Task: estimate the r2SCAN result for Cs2Na(BF4)F2 (space group Amm2).
Answer: magnetization M 0.00 μB per atom

Task: estimate the HSE06 result for Ag2HgO2 (space group Ibam).
Answer: magnetization M 0.00 μB per atom

Task: estimate the r2SCAN result for Cu3(OH)2F4 (space group P21/c).
Answer: magnetization M 0.00 μB per atom

Q: What does r2SCAN+rVV10 give for Ba3AlO (space group Pm-3m)?
A: The magnetization M is 0.15 μB per atom.

Q: What does r2SCAN+rVV10 give for Li2MgSiSe4 (space group P-42c)?
A: The formation energy is -1.09 eV atom⁻¹.

Task: estimate the r2SCAN+rVV10 result for PbBiTh4N4 (space group P4/mmm).
Answer: magnetization M 0.00 μB per atom

Q: What does HSE06 give for SrBeP4O12 (space group C2)?
A: The formation energy is -2.44 eV atom⁻¹.

Q: What does r2SCAN+rVV10 give for RbTl2WO3F3 (space group R3)?
A: The calculated direct gap E_g^dir is 4.05 eV.

Q: What does r2SCAN+U give for Na3Mn2O5 (space group P-1)?
A: The site magnetic moment (max.) is 3.30 μ_B, the volume magnetization μ_0M is 0.00 T and the energy of the lowest non-ferromagnetic order relative to the ferromagnetic state is -6 meV per magnetic atom.

Q: What does r2SCAN+U+rVV10 give for FeBr2·2H2O (space group Cm)?
A: The mean atomic volume is 15.1 Å³ per atom.

Q: What does r2SCAN+rVV10 give for CrI2 (space group P-31c)?
A: The site magnetic moment (max.) is 3.82 μ_B, the volume magnetization μ_0M is 0.49 T, the magnitude of the spin polarization at the Fermi level is 100 % and the energy of the lowest non-ferromagnetic order relative to the ferromagnetic state is 16 meV per magnetic atom.
In experiments on CrI2 (Cmc21), the ordered moment is 2.95 μB (for Cr, 8 K, time-of-flight neutron powder diffraction).

Q: What does r2SCAN give for ScB3O6 (space group R3)?
A: The magnetization M is 0.00 μB per atom.

Task: estimate the HSE06 result for Sr(N3)Br (space group P21/m).
Answer: mean atomic volume 18.5 Å³ per atom

Task: estimate the r2SCAN result for LiLa2SbO6 (space group P21/c).
Answer: formation energy -2.87 eV atom⁻¹

Q: What does PBE give for YFe2B2 (space group I4/mmm)?
A: The magnetization M is 0.00 μB per atom.

Task: estimate the r2SCAN+rVV10 result for K4CrAgP2 (space group Pmma).
Answer: site magnetic moment (max.) 3.61 μ_B, volume magnetization μ_0M 0.00 T and energy of the lowest non-ferromagnetic order relative to the ferromagnetic state -143 meV per magnetic atom

Q: What does HSE06 give for CsAgTe (space group P63/mmc)?
A: The calculated direct gap E_g^dir is 1.47 eV.

Q: What does r2SCAN give for L21 Fe2TiGa?
A: The magnetization M is 0.92 μB per atom.

Task: estimate the r2SCAN+rVV10 result for NbO2I (space group Pnma).
Answer: calculated bandgap 1.10 eV

Q: What does r2SCAN give for V2MoO8 (space group C2) (no spin)?
A: The formation energy is -2.26 eV atom⁻¹.

Q: What does HSE06 give for LiGaTe2 (space group P41212)?
A: The calculated bandgap is 2.15 eV.
Experiment gives LiGaTe2 (chalcopyrite, I-42d) a band gap of 2.41 eV (single crystal, 298 K).

Task: estimate the HSEsol result for Tl2TeS2 (space group Cmc21).
Answer: formation energy -0.21 eV atom⁻¹

Task: estimate the PBE0 result for Rb2Ba(CO3)2 (space group R-3m).
Answer: mean atomic volume 17.6 Å³ per atom

Q: What does r2SCAN+rVV10 give for MnTe (space group Pnma)?
A: The energy relative to the most stable decomposition products is 45 meV per atom.

Task: estimate the r2SCAN result for Y2Co9Ni6Cu2 (space group C2/m).
Answer: mean atomic volume 12.6 Å³ per atom

Q: What does r2SCAN give for LiSrAs (space group P4/nmm)?
A: The formation energy is -1.20 eV atom⁻¹.

Task: estimate the r2SCAN+rVV10 result for MnO(OH) (space group Pmn21).
Answer: calculated bandgap 1.33 eV

Q: What does the learned potential PET-MAD, at its own relaxed structure and not DFT's give for K2TlBiF6 (space group P21)?
A: The volume V from ML-potential-only geometry optimization is 19.56 Å³ per atom, the formation energy ΔE_f predicted by a machine-learned interatomic potential (MLIP) for its own relaxed structure is -2.647 eV atom⁻¹ and the MLIP hull distance at the MLIP-optimized geometry is 26 meV per atom.

Task: estimate the PBE result for NiPt (space group Pnma).
Answer: mass density 15.62 g/cm³, energy relative to the most stable decomposition products 58 meV per atom, E_coh per atom 5.18 eV atom⁻¹ and DOS at E_F 1.62 per eV per atom

Q: What does PBE-1/2 give for InAlN2 (space group I-42d)?
A: The difference between the minimum direct gap and the fundamental gap in PBE-1/2 is 0.00 eV.

Task: estimate the r2SCAN+U result for CoPa2O6 (space group Pbcn).
Answer: elastic shear modulus 59 GPa and Young's modulus of elasticity 160 GPa

Q: What does r2SCAN+U give for BaFe2O4 (space group Ama2)?
A: The site magnetic moment (max.) is 3.66 μ_B, the volume magnetization μ_0M is 0.00 T and the energy of the lowest non-ferromagnetic order relative to the ferromagnetic state is -317.6 meV per magnetic atom.
Measurements on BaFe2O4 (gamma, stuffed tridymite, orthorhombic Cmc2_1, Cmc21) find an ordered moment of 3.74 μB (for Fe, 300 K, neutron powder diffraction).